* CuPTe₃ in P4₂/mnm, tetragonal, -1.5% (001) biaxial strain: MACE-MPA-0 (machine-learned potential) volume 28.8 Å³/atom
* lead(II) zirconate (PbZrO₃) in Amm2, orthorhombic, +0.75% strain applied along the [001] axis: GGA-PBEsol volume 14.5 Å³/atom; vs observed: unstrained PbZrO3 (Amm2): volume = 14.36 Å³/atom (diffraction)
* Hf₂NbS₃Te₃ in P3m1, trigonal: rev-vdW-DF2 volume 24.5 Å³/atom
* Co2NiGa in P4/mmm: SCAN volume 11.3 Å³/atom
* Ti2NbHfSi4 in Pmmm: MACE-MPA-0 (machine-learned potential) volume 15.7 Å³/atom
* C₃H₁₂GaN in R3m, rhombohedral, under an applied pressure of 4 GPa: HSE06+D3 volume 7.5 Å³/atom; vs observed: C3H12GaN (R3m) at ambient pressure: volume = 9.78 Å³/atom (150 K, diffraction)
* Ni2CuSn in Fm-3m: SevenNet-0 (machine-learned potential) volume 13.3 Å³/atom; vs observed: volume = 13.05 Å³/atom (diffraction)
* Sr₂AsI in R3̄m, rhombohedral: PET-OMat-S (machine-learned potential) volume 36.8 Å³/atom
* L12 Ni3Fe in Pm-3m, +1.5% biaxial strain in the (111) plane: EAM (force field) volume 10.6 Å³/atom; vs observed: unstrained Ni3Fe (Pm-3m): volume = 11.14 Å³/atom (diffraction)
* Rb3KCu2Sb2 in Pm, -1.2% uniaxial strain along [100]: PET-OMAD-S (machine-learned potential) volume 33.8 Å³/atom
* Hf₃IrPdIn₃ in P6̄, hexagonal, -1% (112̄0) biaxial strain: r²SCAN volume 19.7 Å³/atom
* Sn2GeTe3 in C2/c: GGA-PBEsol volume 29.1 Å³/atom
* PuIr₂Si₂ in P4/nmm, tetragonal: MACE-MPA-0 (machine-learned potential) (remark: not the ground state) volume 17.1 Å³/atom
* Sn2PtS3Se3 in P3m1, -1.6% biaxial strain in the (0001) plane: rev-vdW-DF2 volume 22.6 Å³/atom
* ordered Ba₀.₅Ca₀.₅ZrO₃ in Amm2, orthorhombic: r²SCAN volume 14.5 Å³/atom
* Ti₂HfVN₄ in R3m, rhombohedral: GGA-PBEsol volume 9.6 Å³/atom